First-principles data

Ag3Rh (space group #194) | r²SCAN | atomic volume 16.4 Å³/atom
In4O5Te (space group #12) | r²SCAN+rVV10 | atomic volume 17.0 Å³/atom
RuNi3Si2 (space group #99) | LDA | atomic volume 11.3 Å³/atom
orthorhombic tridymite (SiO2) (space group #20), uniaxially strained by +1.6% along [100] | HSE06 | atomic volume 15.9 Å³/atom [expt.: unstrained SiO2 (C2221): volume = 15.08 Å³/atom (diffraction)]
Rb2HfCl4Br2 (space group #87) | r²SCAN | atomic volume 31.5 Å³/atom
CaMn3O6 (space group R3) | PET-OMat-S (machine-learned potential) | atomic volume 11.4 Å³/atom [expt.: CaMn3O6 (P21/c): volume = 10.85 Å³/atom (diffraction)]
IrCu2Al (space group #216) | PBEsol | atomic volume 12.7 Å³/atom
Zr3MoRu2Si3 (space group #38) | PET-OMat-S (machine-learned potential) | atomic volume 16.3 Å³/atom
InAl4PAs4 (space group #160), biaxially strained by +3% in the (0001) plane | PBEsol | atomic volume 24.4 Å³/atom
Y6Ge3Se2S (space group #12) | LDA | atomic volume 22.7 Å³/atom
Ir4Ni2AlIn5 (space group #139) | LDA | atomic volume 15.2 Å³/atom
InPS4 (space group I-4), +1.5% uniaxial strain along [001] | LDA | atomic volume 22.5 Å³/atom [expt.: unstrained InPS4 (I-4): volume = 23.87 Å³/atom (diffraction)]
V4SiC2S (space group #187) | HSE06 | atomic volume 10.9 Å³/atom
D019 YMg3 | r²SCAN | atomic volume 25.0 Å³/atom
W4SeTe7 (space group Cm) | rVV10 | atomic volume 26.0 Å³/atom
Cd2Zn5Te7 (space group #160) | r²SCAN | atomic volume 30.4 Å³/atom
BaCaSe2 (space group #166) | N12-SX | atomic volume 31.1 Å³/atom
Ir5Ni (space group P4/mmm) | vdW-DF | atomic volume 14.4 Å³/atom
Zn5S4Te (space group I-4) | SevenNet-l3i5 (machine-learned potential) | atomic volume 21.9 Å³/atom
Pt6AuMn (space group #225) | HSE06 (remark: not the ground state) | atomic volume 15.5 Å³/atom
SrPd2In (space group #194), uniaxially strained by -1% along [11-20] | PET-OMat-S (machine-learned potential) | atomic volume 24.1 Å³/atom
SnSi2Ge3 (space group #156) | PBEsol | atomic volume 23.5 Å³/atom
CsRbPb2F6 (space group #6) | WC | atomic volume 24.2 Å³/atom
InSc2AlSb4 (space group #160) | PBEsol | atomic volume 33.2 Å³/atom
ScCuSnS3 (space group #36) | HSE06 | atomic volume 20.5 Å³/atom
Mg2STe (space group #31), at p = 1.5 GPa | PET-OMat-S (machine-learned potential) | atomic volume 27.2 Å³/atom
RbKAgAs (space group #11) | PBEsol+D3 | atomic volume 29.5 Å³/atom
CuGeNS (space group P63mc) | r²SCAN | atomic volume 20.2 Å³/atom
SrCa3Cu2 (space group #99) | OFR2 | atomic volume 29.1 Å³/atom
LaPtNiSi (space group #160) | PET-OMat-S (machine-learned potential) | atomic volume 19.1 Å³/atom
TiTaCr4 (space group F-43m) | LDA | atomic volume 12.9 Å³/atom
palmierite-type Sr3V2O8 | r²SCAN | atomic volume 14.1 Å³/atom [expt.: volume = 14.10 Å³/atom (diffraction)]